{"formula": "orthorhombic AsLu₄Te₃", "sg": "Cmmm", "xc": "PET-OMAD-S (machine-learned potential)", "arithmetic mean of the Voigt and Reuss shear moduli [GPa]": 18.58, "Young's modulus (Voigt–Reuss–Hill average) [GPa]": 50.30, "Hill-averaged Poisson ratio": 0.353, "polycrystalline P-wave velocity [km s⁻¹]": 2.983, "S-wave velocity of the polycrystalline material [km s⁻¹]": 1.421, "elastic Debye temperature θD [K]": 160.4}
{"formula": "hexagonal Ag₅Ta", "sg": "P6̄2m", "xc": "EAM (force field)", "compression modulus [GPa]": 99}
{"formula": "tetragonal AsCs₂PSr₂", "sg": "P4mm", "xc": "PET-OMAD-S (machine-learned potential)", "lowest optical-branch frequency at the BZ center (negative for an imaginary mode) [cm⁻¹]": 30.01}
{"formula": "monoclinic SSeV", "sg": "Cm", "xc": "HSE06+D3(BJ)", "theoretical band gap [eV]": 0.61}
{"formula": "γ-GeMg₂O₄", "case": "pressurized to 10 GPa", "expt.": "GeMg2O4 (Fd-3m) at ambient pressure: volume 10.01 Å³/atom (diffraction)", "xc": "HSE", "volume [Å³/atom]": 9.5}
{"formula": "cubic FeGeRuZr", "sg": "F4̄3m", "xc": "MACE-MPA-0 (machine-learned potential)", "enthalpy of formation [eV per atom]": -0.39}
{"formula": "trigonal BrO₆SrTl", "sg": "P312", "xc": "HSE", "remark": "doubtful: two programs disagree under PBEsol", "D_calc [g/cc]": 5.942, "nearest-neighbor distance averaged over all atoms [Å]": 1.917, "average distance from the Br site to its 6 nearest neighbors [Å]": 1.782}
{"formula": "tetragonal NbO₆ScSr₂", "sg": "I4/m", "case": "lattice fixed to that of Sr₂FeNbO₆", "xc": "GW (G0W0@r²SCAN)", "theoretical smallest direct gap [eV]": 4.987}
{"formula": "SrPbTeO6", "sg": "P312", "xc": "r²SCAN", "me* [mₑ]": 0.44}
{"formula": "orthorhombic HgPb₂SnTe₄", "sg": "Cmmm", "xc": "vdW-DF-C09", "remark": "doubtful: it includes the strain energy of another functional's geometry", "enthalpy of formation [eV per atom]": -0.28}
{"formula": "trigonal Co₈MoTi₂W", "sg": "P3m1", "xc": "SevenNet-l3i5 (machine-learned potential)", "elastic constant C44 [GPa]": 57.51, "Hill-averaged Poisson ratio": 0.365, "polycrystalline P-wave velocity [km s⁻¹]": 6.083, "S-wave velocity of the polycrystalline material [km s⁻¹]": 2.803, "elastic Debye temperature θD [K]": 409.2}
{"formula": "monoclinic CrP₄V₃", "sg": "Pm", "case": "biaxial ε∥ = -2%, (001) plane", "xc": "r²SCAN", "unit-cell edge length a [Å]": 5.327, "b-axis lattice constant [Å]": 3.091, "length of lattice vector c [Å]": 6.139, "D_calc [g/cc]": 5.399, "nearest-neighbor distance averaged over all atoms [Å]": 2.314, "shortest bond length from P to its first coordination sphere [Å]": 2.293}
{"formula": "NaLi3Au4Br8", "sg": "R-3m", "case": "-1.2% biaxial strain in the (0001) plane", "xc": "vdW-DF2", "elastic strain energy [meV atom⁻¹]": 0.784, "average of the two in-plane principal stresses (tension taken as positive) [GPa]": -0.366}
{"formula": "trigonal Hf₂S₅SeSn", "sg": "P3m1", "case": "biaxial ε∥ = -3%, (0001) plane", "xc": "r²SCANh", "theoretical band gap [eV]": 0.92}
{"formula": "L21 AlCo₂Ta", "case": "biaxial ε∥ = -2%, (110) plane", "expt.": "unstrained AlCo2Ta (L2_1, Fm-3m): saturation moment per atom 0.375 μB", "xc": "r²SCAN", "net magnetization [μB per atom]": 0.50}
{"formula": "Ti2Pb3", "sg": "Fdd2", "xc": "PET-OMat-S (machine-learned potential)", "enthalpy of formation [eV per atom]": 0.16}
{"formula": "Cd3Dy", "sg": "I4/mmm", "case": "-2.4% uniaxial strain along [110]", "xc": "SevenNet-l3i5 (machine-learned potential)", "volume [Å³/atom]": 23.2}
{"formula": "monoclinic CIn₆N₂", "sg": "C2/m", "xc": "MACE-MPA-0 (machine-learned potential)", "compression modulus [GPa]": 72}
{"formula": "tetragonal Ba₂O₆ScTa", "sg": "P4/mmm", "xc": "r²SCAN", "volume [Å³/atom]": 14.1}
{"formula": "tetragonal MoNb₂Ti", "sg": "P4/mmm", "case": "+1% [001] uniaxial strain", "xc": "DFT-LDA", "DOS near EF (about ±0.2 eV) [states/eV per atom]": 1.310, "⟨vF⟩ [10⁵ m/s]": 4.094, "elastic strain energy [meV atom⁻¹]": 0.636, "axial stress under uniaxial loading (tensile positive) [GPa]": 1.700}
{"formula": "Au2SiSe2S", "sg": "Cmc21", "xc": "RS-DDH", "theoretical band gap [eV]": 2.11}
{"formula": "In5GaAs2Sb4", "sg": "Cm", "case": "-0.5% biaxial strain in the (010) plane", "xc": "r²SCAN", "maximum distance from As to its first-shell neighbors [Å]": 2.696, "out-of-plane strain normal to (010) [%]": 0.396}
{"formula": "Sb2S3", "sg": "R-3c", "expt.": "Sb2S3 (amorphous): formation enthalpy -147 kJ/mol (298 K)", "xc": "GGA-PBEsol", "remark": "doubtful: it relaxed to a cell whose proportions differ from the given one's by over 8%", "enthalpy of formation [eV per atom]": -0.21}
{"formula": "monoclinic Fe₅Ga", "sg": "C2/m", "case": "spin-unpolarized", "xc": "HSE", "remark": "doubtful: it includes the strain energy of another functional's geometry", "total energy with respect to the ferromagnetically initialised solution [meV per Fe atom]": 1935}